Simulation summary

Ti₃C₂N (space group I4/mmm) by optB86b-vdW → average volume per atom 9.9 Å^3/atom
NaS (disodium disulfide) (space group Cmce) by MS0 (remark: doubtful: it relaxed to a cell whose proportions differ from the given one's by over 8%) → average volume per atom 22.7 Å^3/atom [expt.: NaS (R-3m): volume = 26.23 Å³/atom (diffraction)]
Mg₄Cu₂SnGe (space group P-6m2) by OFR2 → average volume per atom 18.2 Å^3/atom
SrPdAu₄ (space group P-6m2) by r²SCAN → average volume per atom 20.7 Å^3/atom
SnSe2 (space group R-3m) by r²SCAN+D3(BJ) → average volume per atom 26.7 Å^3/atom [expt.: SnSe2 (P-3m1): volume = 25.64 Å³/atom (diffraction)]
rutile-type iridium(IV) oxide, +1% [100] uniaxial strain by OFR2 → average volume per atom 10.7 Å^3/atom [expt.: unstrained IrO2 (P42/mnm): volume = 10.68 Å³/atom (diffraction)]
beta-molybdenum monoboride by HSE06 → average volume per atom 10.1 Å^3/atom [expt.: MoB (I41/amd): volume = 10.23 Å³/atom (diffraction)]
NaK₂I₃ (space group P-3m1) by PBEsol → average volume per atom 39.4 Å^3/atom
Ba2MgCd3Ge4 (space group C222) by r²SCAN → average volume per atom 24.9 Å^3/atom
Sr₄Zn₃HgAs₄ (space group P1) by MACE-MPA-0 (machine-learned potential) → average volume per atom 26.8 Å^3/atom
TiRhSi (space group Pnma) by LDA → average volume per atom 13.9 Å^3/atom
SnCSi₆ (space group P-42m) by r²SCAN → average volume per atom 18.7 Å^3/atom
BeCuSb (space group R-3m) by PBEsol → average volume per atom 16.1 Å^3/atom
InNbO₄ (indium orthoniobate) (space group Cmcm) by PBEsol → average volume per atom 14.8 Å^3/atom [expt.: InNbO4 (P2/c): volume = 11.96 Å³/atom (diffraction)]
Cd₅Sn₃Se₈ (space group R-3m), (0001) in-plane biaxial strain of +1.5% by r²SCAN → average volume per atom 24.9 Å^3/atom
NaCl2 (space group C2/m) by HSE06 (remark: doubtful: it relaxed to a cell whose proportions differ from the given one's by over 8%) → average volume per atom 27.3 Å^3/atom
MoSi2-type Au₂Al (space group I4/mmm), (001) in-plane biaxial strain of -1% by PBEsol+SOC → average volume per atom 15.9 Å^3/atom
CsRbGeBr4 (space group I4mm), -2% biaxial strain in the (110) plane by r²SCAN+D3(BJ)-ATM → average volume per atom 36.4 Å^3/atom
PbSi₃C₃Sn (space group Pm), (001) in-plane biaxial strain of -1% by r²SCAN → average volume per atom 15.8 Å^3/atom
Zn5S2Se3 (space group Imm2), -1.2% uniaxial strain along [010] by MACE-MPA-0 (machine-learned potential) → average volume per atom 22.2 Å^3/atom
CaCdBr₂ (space group R-3m) by LDA → average volume per atom 32.2 Å^3/atom
HfCuZn (space group P-6m2) by r²SCAN → average volume per atom 15.7 Å^3/atom
MgPb₃Sn₂Te₆ (space group P3m1) by r²SCAN+SOC → average volume per atom 32.5 Å^3/atom
Ga4PAs3 (space group I-42m) by PET-OMAD-S (machine-learned potential) → average volume per atom 22.0 Å^3/atom
B2 cobalt monosilicide by HSE06 → average volume per atom 10.5 Å^3/atom
ZrV₂N (space group P4/nmm) by MS-B86bl → average volume per atom 13.1 Å^3/atom
Ti₂GaN (space group R3m) by PBEsol → average volume per atom 12.7 Å^3/atom
NaGaH2 (space group Cmcm) by PET-OMAD-S (machine-learned potential) → average volume per atom 14.3 Å^3/atom
LaPt₂GaGe (space group I4mm) by PBEsol → average volume per atom 19.1 Å^3/atom
Fe₂BiSbO₈ (space group Immm), +1.6% [100] uniaxial strain by r²SCAN+rVV10 → average volume per atom 11.5 Å^3/atom
BaZrS₃ (barium zirconium trisulfide) (space group Cmmm) by PBEsol → average volume per atom 24.6 Å^3/atom
SrSnO₃ (strontium tin oxide) (space group C2/m) by PET-MAD-S 1.6 (machine-learned potential) → average volume per atom 15.0 Å^3/atom [expt.: SrSnO3 (Pnma): volume = 13.07 Å³/atom (diffraction)]